Calculated properties

Q: What does revTPSS give for Sn<sub>6</sub>CuSb<sub>2</sub> (P-62m) (remark: doubtful)?
A: The density of states within about 0.2 eV of the Fermi level is 0.465 states/eV per atom.

Task: estimate the r²SCAN result for Cd<sub>2</sub>BaCs<sub>2</sub>S<sub>4</sub> (C2/m).
Answer: mean electron mass 0.32 m_e

Q: What does optB86b-vdW+U give for americium oxybromide (P4/nmm)?
A: The largest spin moment on one atom is 6.106 μB.

Task: estimate the SCAN result for Ga<sub>2</sub>InAgBa (Imm2).
Answer: density of states within about 0.2 eV of the Fermi level 0.383 states/eV per atom

Q: What does r²SCAN give for LiAs<sub>3</sub>O<sub>8</sub> (C2/m) (+3% (001) biaxial strain) (remark: doubtful)?
A: The hole mass (harmonic mean over directions) is 2.592 m_e.

Q: What does PBEsol give for Ni<sub>15</sub>CoFe<sub>4</sub> (P4/mmm)?
A: The volume is 11 Å³/atom.

Task: estimate the SOGGA result for Al<sub>4</sub>Cu<sub>2</sub>WNb (C2).
Answer: density of states within about 0.4 eV of the Fermi level 0.590 states/eV per atom

Task: estimate the r²SCAN+D3(BJ)-ATM result for C2H6Br2SSe (P21/c) (at 0.5 GPa).
Answer: calculated smallest direct gap 2.534 eV

Q: What does PET-OMat-S (machine-learned potential) give for InAg<sub>2</sub>Gd (Pm-3m)?
A: The volume is 23 Å³/atom.
As measured, InAg2Gd (Fm-3m) has a volume of 21.12 Å³/atom (diffraction).

Q: What does PBEsol give for Al<sub>2</sub>PAs (P-3m1)?
A: The volume is 17 Å³/atom.

Task: estimate the PBEsol result for Re<sub>4</sub>NbTa<sub>2</sub> (C2/m).
Answer: elastic Debye temperature 373.6 K

Task: estimate the r²SCAN result for IrN2 (P21/c) (-1.5% biaxial strain in the (100) plane) (remark: doubtful).
Answer: hole mass (harmonic mean over directions) 0.406 m_e